First-principles data

LiHS (Pmc21), Mn substituting for Li, 25% Mn by LDA => total magnetization of the cell 4 μ_B, largest single-site spin moment (m_max) 3.592 μ_B
Hf2SSe3 (Pm, No. 6), two-dimensional (2D) nanosheet, 2 layers by r2SCAN+D3(BJ) => cleavage energy Ecl 0.34 J/m2
BiNbS2Se2 (Pm), sheet, 1 layer by HSE06 (remark: doubtful: the step to a band edge, which was taken from another method's bands, may not hold here) => electron affinity χ 5.09 eV
Al2N4NbO2Ta (P1, No. 1), neutral Al monovacancy (site 1 of 2), 30-atom cell, from the pure elements by WC (remark: doubtful: it includes the strain energy of another functional's geometry) => ΔEf 10.32 eV
BaO6Ta3 (Cm, No. 8), neutral O monovacancy, 30-atom cell, from the pure elements by r2SCAN (remark: doubtful: it includes the strain energy of another functional's geometry) => ΔEf 5.63 eV
Bi2Te3, neutral Te vacancy (3-fold site) in a sheet, 35-atom cell by PBE => geometric thickness (center to center of the outermost atoms) 7.535 Å, mean radial shift ⟨Δr⟩ of the defect's first neighbours (negative if inward) -0.082 Å, maximum change in position of a host atom 0.141 Å
C3Nb4Ta2 (C2/m, No. 12), (110)-oriented surface, 11.9 Å film by LDA => surface energy γ 3.40 J/m2
GeN4Si2 (P21/m, No. 11), N-site C (site 2 of 4), 1 in 16 by RPBE (remark: doubtful: it includes the strain energy of another functional's geometry) => ΔE_sub 2.81 eV
double perovskite Ba2O6WZn, neutral Ba monovacancy, 40-atom cell by PBEsol (remark: doubtful: the moment doesn't fit the electron count, so bands are partly filled on this k-mesh) => theoretical largest eigenvalue gap in the neighborhood of the Fermi level 3.022 eV, theoretical HOMO-LUMO gap 0.000 eV
NaCl-type BiLu, (001)-oriented surface, 12.5 Å film by LDA => work function Φ 4.42 eV
C2HfZr (R-3m, No. 166) by SevenNet-l3i5 (machine-learned potential) => mean atomic volume 12.9 Å3/atom
CoP2V (P63/mmc, No. 194), (11-20)-oriented surface, 4.9 Å film by PBE => mean distance to the closest neighbouring atom 2.226 Å, vertical distance between the film's topmost and bottommost nuclei 3.691 Å, minimum distance between any two atoms 2.160 Å
Cu3ZnZr2 (P-3m1, No. 164) by PBEsol => electronic DOS in a window of about ±0.4 eV centered on the Fermi energy 0.645 states/eV per atom, energy of mixing ΔE_mix (reference states: CuZr and CuZn, both in space group Pm-3m) -53.90 meV per atom
InSb-I, (110)-oriented surface, 9.1 Å film by RPBE => electron affinity χ 3.45 eV; vs measured: electron affinity = 4.59 eV (single crystal, (110) face, photoelectric threshold minus gap)
Al2CO (P-6m2, No. 187), (11-20)-oriented surface, 3.5 Å film by r2SCAN => mean distance to the closest neighbouring atom 1.890 Å, vertical distance between the film's topmost and bottommost nuclei 2.361 Å, minimum distance between any two atoms 1.855 Å
Al5PAs4 (R3m), (11-20) surface, 6.0 Å film by MS2 => electron affinity χ 5.04 eV
Al4AuCu (I422, No. 97), neutral Al-on-Cu antisite, 24-atom cell by PBEsol => mean radial shift ⟨Δr⟩ of the defect's first neighbours (negative if inward) 0.081 Å, maximum change in position of a host atom 0.113 Å
CsF6Nb (R-3, No. 148) by PBEsol => unit-cell edge length a 7.974 Å, cell parameter along the c axis 8.137 Å, ρ 3.777 g/cm3, mean distance to the closest neighbouring atom 2.056 Å, minimum distance between any two atoms 1.905 Å; vs measured: a = 7.866, c = 8.162 Å (diffraction structure determination)
O4SiZn2 (Pbam, No. 55) by PBEsol => theoretical energy gap 2.30 eV; vs measured: O4SiZn2 (willemite, R-3): band gap = 5.4 eV
CuCl, (110) film, about 9 Å thick, with F for the outermost Cl by PBEsol => theoretical energy gap 0.70 eV
B2C2Y (P4/mbm, No. 127), Y-site Ta, 1 in 8 by r2SCAN => unit-cell edge length a 5.326 Å, cell parameter along the c axis 3.500 Å, mean dopant–neighbour distance over the 16 closest atoms 2.640 Å, relative change in mean atomic volume -2.612 %
GeMg2O4Sn (Pm, No. 6) by PBE+D3(BJ) => ΔHf -1.69 eV per atom
GeSb2Te4 (R-3m, No. 166) by LDA => electronic DOS in a window of about ±0.4 eV centered on the Fermi energy 0.476 states/eV per atom
ZrSiC2 (R3m) by PBE => theoretical largest eigenvalue gap in the neighborhood of the Fermi level 1.117 eV, theoretical HOMO-LUMO gap 1.117 eV